First-principles data

Task: estimate the r²SCAN+D3(BJ)-ATM result for Ba4Sn2SeS7 [P1, triclinic].
Answer: one-third of the trace of the high-frequency dielectric tensor 4.610 and static refractive index n(0) averaged over directions 2.147

Task: estimate the DFT (PBEsol) result for Y4Sc [I4/m].
Answer: ρ(300 K) 50.9 micro-ohm cm

Task: estimate the DFT (PBEsol) result for ZrAu2Ga [I4/mmm, tetragonal].
Answer: elastic stiffness constant C13 135.2 GPa, elastic stiffness constant C33 168.7 GPa, elastic stiffness constant C44 35.55 GPa, polarization-averaged intraband plasma energy 5.200 eV, intraband plasma frequency ωp (E ∥ ab) 4.846 eV and ħω_p,c 5.846 eV

Q: What does revTPSS give for GaP [P4_2/mnm, tetragonal] (remark: doubtful: it includes the strain energy of another functional's geometry)?
A: The formation energy from the elements is -0.30 eV atom⁻¹.
In the lab, GaP (cubic, F-43m) shows a formation enthalpy of -102 kJ/mol, or -0.529 eV/atom.

Q: What does r2SCAN meta-GGA give for Be2CdZn2Se5 [R3m, rhombohedral]?
A: The hole effective mass (harmonic mean over directions) is 0.503 m_e.

Task: estimate the r²SCAN+D3(BJ) result for CuCl3 [C2/m, monoclinic] (remark: not the ground state).
Answer: total magnetic moment per atom 0.50 μB per atom

Q: What does DFT (PBEsol) give for GeC [P4_2/mnm, tetragonal] (on the lattice of SiC)?
A: The lowest zone-center optical phonon frequency (negative if imaginary) is -67.66 1/cm.

Task: estimate the HSE06 hybrid DFT result for Mg3Rh2PtIn3 [P-62m, hexagonal].
Answer: lowest zone-center optical phonon frequency (negative if imaginary) 78.86 1/cm

Q: What does r2SCAN meta-GGA give for ZnAlGaSe2STe [P1]?
A: The lowest zone-center optical phonon frequency (negative if imaginary) is 77.25 1/cm, the one-third of the trace of the high-frequency dielectric tensor is 6.368 and the static refractive index n(0) averaged over directions is 2.523.

Task: estimate the DFT (PBEsol) result for ZrAl2Ge [I4/mmm, tetragonal] (remark: without LO-TO splitting).
Answer: ω_max(Γ) 317 1/cm

Task: estimate the DFT (PBEsol) result for LiScS2 [I4_1/amd, tetragonal].
Answer: lowest zone-center optical phonon frequency (negative if imaginary) 126.7 1/cm, average lattice thermal conductivity at 300 K 6.069 W/(m K), κL perpendicular to c at 300 K 7.046 W/(m K), phonon thermal conductivity along the c-axis at 300 K 4.117 W/(m K) and mean phonon thermal conductivity κph at 300 K, excluding phonon-isotope scattering 6.087 W/(m K)

Task: estimate the r2SCAN meta-GGA result for CaCdZn2S4 [Amm2] (-1.5% uniaxial strain along [100]).
Answer: cell volume per atom 23.4 Å3/atom

Q: What does DFT (PBEsol) give for MgB2GeO6 [R-3, rhombohedral] (+4.5% biaxial strain in the (11-20) plane, other dimensions held)?
A: The ε(0) is 11.2.

Task: estimate the PET-OMat-S+D3(BJ) (machine-learned potential) result for Ge2Sn3S4Se6 [P3m1, trigonal].
Answer: lowest zone-center optical phonon frequency (negative if imaginary) 12.72 1/cm

Q: What does PET-OMat-S (machine-learned potential) give for zinc blende AlP [F-43m, cubic]?
A: The formation energy from the elements is -0.63 eV atom⁻¹.
When it is measured, the formation enthalpy is -167 kJ/mol, or -0.865 eV/atom (zinc blende, 298 K).

Task: estimate the SevenNet-l3i5 (machine-learned potential) result for LiNa2CuO2 [I4/mmm, tetragonal].
Answer: isotropic shear modulus μ (Hill approximation) 24.43 GPa, polycrystalline Young's modulus (Hill) 62.04 GPa, elastic stiffness constant C11 67.96 GPa, elastic stiffness constant C12 16.82 GPa, elastic stiffness constant C13 16.68 GPa and elastic stiffness constant C33 216.7 GPa

Task: estimate the PET-OMat-S (machine-learned potential) result for Cu2ZnSnSe3S [Cm, monoclinic].
Answer: cell volume per atom 22.9 Å3/atom

Q: What does r2SCAN meta-GGA give for Mg2Sn3 [R-3m, rhombohedral] (remark: doubtful)?
A: The average DOS within approximately ±0.2 eV of the Fermi level is 0.470 states/eV per atom.

Q: What does HSE06 hybrid DFT give for CdAs2 [I4_122, tetragonal] (-1.6% uniaxial strain along [001])?
A: The avg. transverse strain εT is 0.587 %.

Task: estimate the r2SCAN meta-GGA result for Al2Sn2Se3S [Fmm2, orthorhombic] (-3% uniaxial strain along [010]).
Answer: cell length a 6.224 Å, unit cell dimension b 10.84 Å, lattice constant c 12.08 Å, ρ 4.567 g/cm³, mean nearest-neighbour distance 2.491 Å and distance from selenium to the closest atom in its first coordination shell 2.403 Å

Q: What does r2SCAN meta-GGA give for L12 MnPt3 [Pm-3m]?
A: The cell length a is 3.909 Å, the ρ is 17.79 g/cm³, the mean nearest-neighbour distance is 2.764 Å, the distance from platinum to the closest atom in its first coordination shell is 2.764 Å and the distance from Pt to its farthest first-shell neighbor is 2.764 Å.
When it is measured, a = 3.9 Å (diffraction).

Q: What does r²SCAN+D4 give for Ba2SeH2 [P-3m1] (at 4 GPa)?
A: The cell volume per atom is 24.6 Å3/atom.

Q: What does rev-vdW-DF2 give for LaYInAl [F-43m, cubic] (on the lattice of LaYInZn) (remark: without LO-TO splitting)?
A: The ω_max(Γ) is 205 1/cm.

Task: estimate the r²SCAN+SOC result for LaIrZn [P-6m2, hexagonal] (+0.8% uniaxial strain along [1-100]).
Answer: average DOS within approximately ±0.2 eV of the Fermi level 0.478 states/eV per atom, ⟨vF⟩ 3.919 10⁵ m/s, E_strained − E_unstrained -0.016 meV per atom and uniaxial stress (tension positive) -0.027 GPa

Q: What does MVS give for AlIn3P4 [Pm-3m]?
A: The average DOS within approximately ±0.2 eV of the Fermi level is 0.442 states/eV per atom.

Q: What does MS1 give for GaAl2BN4 [I-4, tetragonal]?
A: The formation energy from the elements is -1.01 eV atom⁻¹.

Task: estimate the WC result for VNbN2 [Pmm2, orthorhombic].
Answer: average DOS within approximately ±0.2 eV of the Fermi level 0.138 states/eV per atom

Q: What does sX-LDA give for BaSbSi [P-6m2, hexagonal] (on the lattice of BaGeSi)?
A: The average DOS within approximately ±0.2 eV of the Fermi level is 0.493 states/eV per atom.

Q: What does optB86b-vdW give for Cu2MoBr6 [R-3, rhombohedral] (+1.2% biaxial strain in the (0001) plane)?
A: The average DOS within approximately ±0.2 eV of the Fermi level is 0.512 states/eV per atom, the near-EF spin polarization is 99.35 % and the highest spin moment of any atom is 1.799 μB.

Task: estimate the DFT (PBEsol) result for α-cristobalite SiO2 [P4_32_12, tetragonal].
Answer: elastic stiffness constant C33 45.30 GPa, elastic stiffness constant C44 71.07 GPa, Poisson's ratio (Voigt–Reuss–Hill average) -0.227, longitudinal sound velocity vl (polycrystalline) 5.491 km/s, transverse sound velocity vt of the polycrystalline aggregate 4.227 km/s and elastic Debye temperature θD 546.2 K
In the lab, it shows a C33 of 42.4 GPa (single crystal, Brillouin scattering), a C44 of 67.2 GPa (Brillouin scattering), a Poisson's ratio of -0.169 (alpha cristobalite) and a Debye temperature of 475 K (cristobalite, low-temperature limit). In the lab, SiO2 (amorphous) shows a longitudinal speed of sound of 5.96 km/s (typical value for silica optical fibre). In the lab, SiO2 (amorphous, fused silica) shows a transverse speed of sound of 3800 m/s (298 K, approximate typical value).

Task: estimate the r2SCAN meta-GGA result for Zr2CrN [R-3m, rhombohedral].
Answer: cell length a 3.226 Å, lattice constant c 22.39 Å, ρ 6.135 g/cm³ and mean nearest-neighbour distance 2.467 Å

Q: What does PET-OMAD-S (machine-learned potential) give for Cs2KIrBr6 [Fm-3m, cubic]?
A: The isotropic shear modulus μ (Hill approximation) is 7.87 GPa, the polycrystalline Young's modulus (Hill) is 20.66 GPa, the elastic stiffness constant C11 is 41.53 GPa, the elastic stiffness constant C12 is 6.89 GPa, the elastic stiffness constant C44 is 4.34 GPa and the Poisson's ratio (Voigt–Reuss–Hill average) is 0.313.